Q: What does PET-OMat-S (machine-learned potential) give for ordered In0.5Al0.5N [Pmc21, No. 26] (under biaxial strain of +2.4% in the (001) plane, other dimensions fixed)?
A: The strain energy is 16.39 meV atom⁻¹ and the mean in-plane normal stress in the tension-positive convention is 7.930 GPa.

Q: What does PBEsol+U give for NiCrO4 [Cmcm] (+1.6% biaxial strain in the (001) plane)?
A: The net magnetic moment μ is 0.33 μ_B/atom.

In the lab, TiO (cubic, Fm-3m) shows a formation enthalpy of -519.7 kJ/mol (298 K).
Q: What does DFT (LDA) give for titanium monoxide (TiO) [P63/mmc, No. 194]?
A: The E_form is -2.93 eV/atom.

Q: What does DFT-PBEsol give for Ru2Cu3 [R-3m]?
A: The electronic DOS in a window of about ±0.2 eV centered on the Fermi energy is 0.769 states/eV per atom.

Task: estimate the DFT (LDA) result for MgZn2O3 [C2/m, No. 12] (remark: doubtful).
Answer: harmonic average of the effective mass of holes over crystal directions 1.201 m_e

Q: What does PET-OMAD-S (machine-learned potential) give for orthorhombic MnAl6 ((001) plane strained biaxially by +1.5%)?
A: The mean atomic volume is 15.3 A^3/atom.

Task: estimate the DFT-r2SCAN result for Ag3In3SnSb [Pm, No. 6].
Answer: mean atomic volume 23.9 A^3/atom

Task: estimate the DFT-PBE result for Li4CuCoO4 [P2/m, No. 10].
Answer: average nearest-neighbor distance at the 4-coordinate Co site 1.897 Å

Q: What does DFT-PBE give for W3O8 [Cmmm] (+0.75% biaxial strain in the (001) plane)?
A: The mean atomic volume is 11.8 A^3/atom.

In the lab, CsF (Fm-3m) shows a band gap of 10.0 eV.
Task: estimate the HSE06@PBE result for rock-salt cesium fluoride.
Answer: calculated bandgap 7.24 eV

Task: estimate the TPSS result for ReCoSi2 [P21, No. 4].
Answer: electronic DOS in a window of about ±0.2 eV centered on the Fermi energy 0.407 states/eV per atom

Q: What does rev-vdW-DF2 give for Ge2Si [Imma] (+1.5% shear strain between [001] and [100])?
A: The electron effective mass is 0.12 m_e.

Q: What does HSE06@PBE give for HfSi3O8 [P2, No. 3]?
A: The calculated bandgap is 6.71 eV.

Experiment gives IrAl (Pm-3m) at ambient pressure a melting point of 2393 K (phase-diagram study by thermal analysis).
Task: estimate the DFT-r2SCAN result for CsCl-type IrAl (P = 1.5 GPa).
Answer: average electron speed at the Fermi level 5.099 10⁵ m/s and melting point 2737 K

Task: estimate the DFT-PBEsol result for Ti2CoPtSi2 [P21/m, No. 11].
Answer: electronic DOS in a window of about ±0.4 eV centered on the Fermi energy 0.656 states/eV per atom

Task: estimate the DFT-r2SCAN result for Ti2Al3C4 [P63/mmc, No. 194] (cell parameters taken from Hf2Al3C4).
Answer: electronic DOS in a window of about ±0.4 eV centered on the Fermi energy 0.174 states/eV per atom

Q: What does DFT-PBE give for Ga2NP [P3m1, No. 156]?
A: The elastic-constant Debye temperature T_D is 442.9 K.

Task: estimate the DFT-r2SCAN result for InAlSe3 [P63/mmc, No. 194].
Answer: calculated minimum vertical band gap 0.385 eV

As measured, NaNO3 (R-3c) has a volume of 12.69 Å³/atom (diffraction).
Task: estimate the DFT-PBE result for nitratine (sodium nitrate).
Answer: mean atomic volume 13.1 A^3/atom

Task: estimate the DFT-PBEsol result for In4AlBN6 [P3m1, No. 156] (P = 12 GPa).
Answer: calculated bandgap 0.16 eV

Q: What does PBE+U give for LiFe11O17 [Cm, No. 8]?
A: The net magnetic moment μ is 0.52 μ_B/atom.

Task: estimate the DFT-PBE result for ordered Sn0.4Ge0.6Te [Cm, No. 8] (under biaxial strain of +2.4% in the (001) plane, other dimensions fixed).
Answer: ⟨d_NN⟩ 2.943 Å, smallest first-neighbour distance of germanium 2.881 Å and longest Ge–X distance (X = first-shell neighbor) 3.491 Å

Q: What does PBE+D3(BJ) give for In4Se3S [P3m1] (P3m1 order with 0% unlike pairs)?
A: The total energy with respect to the P3m1 configuration with 17% unlike-atom pairs is -0.299 meV atom⁻¹.

Q: What does PBE+D3(BJ) give for As2SeTe2 [R3m, No. 160]?
A: The mean atomic volume is 25.2 A^3/atom.

Q: What does optB88-vdW give for Ag5Cu2Al5 [P3m1, No. 156] (+3% [1-100]/[11-20] shear strain)?
A: The calculated bandgap is 0.00 eV.

Q: What does DFT-r2SCAN give for monoclinic sodium hydroxide ((010) plane strained biaxially by +1.5%) (remark: doubtful)?
A: The harmonic average of the effective mass of holes over crystal directions is 1.461 m_e.

Q: What does DFT-PBE give for FeRu [P4/mmm] (+0.5% uniaxial strain along [100]) (remark: doubtful; without LO-TO splitting)?
A: The highest Γ-point phonon frequency is 148 cm-1.

Q: What does MACE-MPA-0 (machine-learned potential) give for NaSn2 [I4/mmm] (on the lattice of NaIn2)?
A: The lowest optical-branch frequency at the BZ center (negative for an imaginary mode) is 47.65 cm-1.

When MnO (Fm-3m) is measured, the volume is 10.97 Å³/atom (diffraction).
Task: estimate the PET-OMat-S (machine-learned potential) result for manganese(II) oxide (MnO) [R-3m, No. 166] (remark: doubtful).
Answer: mean atomic volume 11.5 A^3/atom

Task: estimate the HSE06@PBE result for ordered AlP0.5As0.5 [R3m, No. 160] (under uniaxial strain of -0.5% in the [1-100] direction).
Answer: calculated bandgap 2.00 eV

Q: What does DFT-PBE give for Nb4AlN5 [C2/m, No. 12] (under biaxial strain of -3% in the (100) plane, other dimensions fixed)?
A: The electronic DOS in a window of about ±0.2 eV centered on the Fermi energy is 0.332 states/eV per atom, the strain energy is 38.53 meV atom⁻¹ and the mean in-plane normal stress in the tension-positive convention is -21.78 GPa.

Task: estimate the DFT-PBE result for ordered LiCl0.75Br0.25 [R-3m, No. 166] (P = 8 GPa).
Answer: calculated minimum vertical band gap 5.522 eV